HSE06 hybrid DFT predicts that calcium diiodide (P-3m1) has a volume per atom of 45.9 A^3/atom. Experiment gives Cs2NaFeCl6 (Fm-3m) an ordered moment of 3.4 μB (for Fe, 1.5 K, neutron powder diffraction). vdW-DF2 gives double perovskite cesium sodium iron chloride a Fe spin moment of 3.84 μB. As measured, MnGeO3 (Pbca) has a Debye temperature of 230 K (orthopyroxene (enstatite type), calorimetric, from heat capacity between 15.6 and 29 K). HSE06+D3 gives MnGeO3 (Pbca) (remark: D3 may have made this false; near a switch in D3) a Debye temperature θ$_D$ of 452 K. Experimentally, GdAl2 (Fd-3m) has a C11 of 169.3 GPa (4 K, measured elastic constants) and a C12 of 34.92 GPa (4 K, measured elastic constants). BEEF-vdW gives GdAl2 (Fd-3m) a polycrystalline shear modulus G of 62.0 GPa, a Young's modulus of a randomly oriented polycrystal of 147 GPa, an orientation-averaged Poisson's ratio of 0.184, an elastic stiffness constant C$_{11}$ of 166 GPa, an elastic stiffness constant C$_{12}$ of 33.1 GPa and an elastic stiffness constant C$_{13}$ of 33.1 GPa. In experiments on ZrSeS (alloy, P-3m1), the band gap is 1.32 eV (optical absorption). HSE06 hybrid DFT predicts that ZrSeS (P3m1) has a calculated bandgap energy of 1.44 eV. As measured, GaN (P63mc) has a band gap of 3.5 eV (wurtzite). CAM-B3LYP gives wurtzite GaN (P63mc) (on the r2SCAN structure) a calculated direct gap E$_g$^dir of 6.23 eV. DFT (PBE) gives Bi2MoO6 (P21/c) an optical dielectric constant of 5.38. AM05 gives L12 TaRh$_3$ a magnetic moment per atom of 0.00 μ_B/atom. Experimentally, Mo2BC (Cmcm) has a Debye temperature of 529 K (complex orthorhombic, calorimetric, nominal composition). revPBE+D3 gives molybdenum boron carbide (Cmcm) a longitudinal wave velocity v$_l$ of 8.38 km s⁻¹, a transverse acoustic velocity of 4.86 km s⁻¹ and a Debye temperature θ$_D$ of 742 K. vdW-DF3-opt2 gives Na$_3$Sn$_2$ClF$_6$ (R-3c) a volume per atom of 17.0 A^3/atom. Experimentally, Cs2SnP2Se6 (P21/c) has a band gap of 2.06 eV (monoclinic). revPBE+D3 predicts that Cs2SnP2Se6 (P21/c) has a calculated direct gap E$_g$^dir of 1.72 eV. In the lab, NaFeO2 (Pna21) shows a formation enthalpy of -698.3 kJ/mol (orthorhombic, 298 K). B3LYP gives beta-sodium ferrite an E$_{form}$ of -1.94 eV per atom. When FeF2 (P42/mnm) is measured, the bulk modulus is 100 GPa. r²SCAN+D3 predicts that rutile iron difluoride (P4$_2$/mnm) (remark: D3 may have made this false) has a K$_0$ of 114 GPa. When YbSe (Fm-3m) is measured, the formation enthalpy is -443.9 kJ/mol (298 K, mean of second and third law, EuSe thermal functions used, Knudsen weight loss). AM05 gives rocksalt ytterbium(II) selenide an E$_{form}$ of -1.95 eV per atom. HSE06+D3 gives dipotassium dimolybdate (P-1) a calculated direct gap E$_g$^dir of 5.01 eV. In experiments on CrS (P63/mmc), the volume is 14.81 Å³/atom (diffraction). DFT (PBEsol) predicts that CrS (C2/c) has a volume per atom of 12.9 A^3/atom. In the lab, NaIn(TeO3)2 (Pbca) shows a volume of 14.96 Å³/atom (298 K, diffraction). DFT (PBE) predicts that NaIn(TeO3)2 (Pbca) has a volume per atom of 15.8 A^3/atom. vdW-DF2 predicts that lithium metagermanate (Cmc2$_1$) (remark: without LO-TO splitting) has a highest optical phonon frequency at Γ of 727 cm-1. optB88-vdW predicts that rocksalt calcium monoselenide (Fm-3m) has a polycrystalline shear modulus G of 35.2 GPa, a Young's modulus of a randomly oriented polycrystal of 86.1 GPa, an orientation-averaged Poisson's ratio of 0.222, an elastic stiffness constant C$_{11}$ of 118 GPa, an elastic stiffness constant C$_{12}$ of 18.7 GPa and an elastic stiffness constant C$_{13}$ of 18.7 GPa. When HfMn2 (P63/mmc) is measured, a = 4.995, c = 8.213 Å (MgZn2 type, X-ray powder diffraction). revPBE predicts that C14 HfMn2 (P63/mmc) has a unit-cell edge length a of 4.970 Å and a lattice constant c of 8.189 Å. rev-vdW-DF2 predicts that silver metaniobate (Pbcm) has an E$_{form}$ of -1.99 eV per atom. revPBE predicts that rock-salt TmTe (Fm-3m) (4f electrons in the valence) has a Tm spin moment of 1.14 μB. Experimentally, Na2S (Fm-3m) has a C11 of 81.4 GPa (antifluorite) and a C12 of 33.4 GPa (antifluorite). r²SCANh gives antifluorite sodium monosulfide a polycrystalline shear modulus G of 19.8 GPa, a Young's modulus of a randomly oriented polycrystal of 48.9 GPa, an orientation-averaged Poisson's ratio of 0.234, an elastic stiffness constant C$_{11}$ of 58.1 GPa, an elastic stiffness constant C$_{12}$ of 17.0 GPa and an elastic stiffness constant C$_{13}$ of 17.0 GPa. optB88-vdW gives caesium manganese bromide (P6$_3$/mmc) a K$_0$ of 18 GPa. In the lab, Fe3Si (Fm-3m) shows a volume of 11.34 Å³/atom (diffraction). vdW-DF-cx predicts that triiron silicide (Fm-3m) has a volume per atom of 10.7 A^3/atom. Experiment gives Cd4As2Br3 (Pa-3) a = 12.625 Å (150 K, diffraction). DFT (PBEsol) predicts that Cd$_4$As$_2$Br$_3$ (Pa-3) has a unit-cell edge length a of 12.619 Å. When Cd12Ge17B8O58 (P-4) is measured, the volume is 11.02 Å³/atom (293 K, diffraction). MS2 gives Cd$_{12}$Ge$_{17}$B$_8$O$_{58}$ (P-4) a volume per atom of 11.1 A^3/atom. Measurements on ThSi (Pnma) find a formation enthalpy of -126 kJ/mol (298 K). r²SCAN-L predicts that FeB-type thorium monosilicide has an E$_{form}$ of -0.69 eV per atom. r²SCAN0 gives Eu2ZnGe2OS6 (P-421m) a magnetic moment per atom of 1.17 μ_B/atom. In experiments on Mn15Si26 (I-42d), the band gap is 0.7 eV (single crystal, thermal gap, extrapolated to 0 K, corrected for MnSi precipitates, resistivity vs temperature). HSE06 hybrid DFT predicts that Nowotny chimney-ladder Mn$_{15}$Si$_{26}$ (single point on the r2SCAN geometry) has a calculated direct gap E$_g$^dir of 0.43 eV. r2SCAN meta-GGA gives Rb3Ti3O(PO4)3(P2O7) (Pca21) an E$_{form}$ of -2.76 eV per atom. Experimentally, BP (F-43m) has a zone-centre TO phonon of 799 cm⁻¹ (zincblende). vdW-DF3-opt2 gives zinc-blende BP (F-43m) a zone-centre transverse optical phonon frequency of 803 cm-1.